Cs$_2$SeI$_4$ (I4/mmm), biaxially strained by -2.4% in the (001) plane; r2SCAN+D3(BJ); total (electronic + ionic) dielectric constant 7
Pb$_3$Ca$_2$BaS$_6$ (C2/m); DFT (PBEsol); total (electronic + ionic) dielectric constant 30
thortveitite (Sc$_2$Si$_2$O$_7$), biaxially strained by -1.2% in the (001) plane; r2SCAN meta-GGA; total (electronic + ionic) dielectric constant 10
InAgCs$_2$Cl$_6$ double perovskite; DFT (PBEsol) (remark: doubtful); total (electronic + ionic) dielectric constant 10
AlGa$_4$As$_4$N (P1); DFT (PBEsol) (remark: doubtful); total (electronic + ionic) dielectric constant 16
fergusonite NbLaO$_4$; r2SCAN meta-GGA; total (electronic + ionic) dielectric constant 24 [measured: static permittivity 19.3 (powder, microwave dielectric measurement)]
BeCd$_2$SeTe$_2$ (Imm2); DFT (PBEsol) (remark: doubtful); total (electronic + ionic) dielectric constant 12
chalcopyrite CdSiP$_2$, biaxially strained by -1% in the (100) plane; DFT (PBEsol) (remark: doubtful); total (electronic + ionic) dielectric constant 13